First-principles data

crystal & symmetry & system & measured & functional & atomic volume [Å³ per atom] \\
\hline
Na2MgSiTe4 & I-42m & - & - & r²SCAN+D4 & 29.1 \\
ZnSnBi$_2$ & I$\bar{4}$2d & [001] axis strained uniaxially by +1.5% & - & PBEsol & 34.2 \\
In4GaP4As & I-4m2 & at 1 GPa & - & PBEsol & 24.4 \\
Ar & Pm-3n & - & - & LDA & 31.9 \\
Hf$_3$C$_2$N & P$\bar{3}$m1 & - & - & r²SCAN-L & 12.2 \\
CaLaAuGa & F$\bar{4}$3m & - & - & PET-OMat-S (machine-learned potential) & 25.9 \\
InGaAlBAs$_3$N & P1 & - & - & PET-MAD-S 1.6 (machine-learned potential) & 18.0 \\
Rh3Cd & P63/mmc & - & - & PBEsol & 14.7 \\
InAlB$_2$As$_4$ & Pmm2 & - & - & PBEsol & 18.9 \\
vacancy-ordered double perovskite Rb2TiCl6 & Fm-3m & - & volume 27.13 Å³/atom (diffraction) & r²SCAN+SOC & 27.8 \\
KTlPdClBr$_3$ & Pm & - & - & PBEsol & 32.0 \\
AlAs & P4$_2$/mnm & - & AlAs (F-43m): volume 22.67 Å³/atom (diffraction) & TM & 23.7 \\
Zr$_2$Si & I4/mcm & (001) biaxial strain, ε = -0.8% & unstrained Zr2Si (I4/mcm): volume 19.39 Å³/atom (diffraction) & mBEEF & 18.9 \\
Zr4SnPN2 & P-6m2 & - & - & PBEsol & 15.9 \\
HfPt$_4$ & I4/m & - & - & r2SCAN & 16.1 \\
MoRu$_2$Cu & P4/mmm & - & - & HISS & 13.4 \\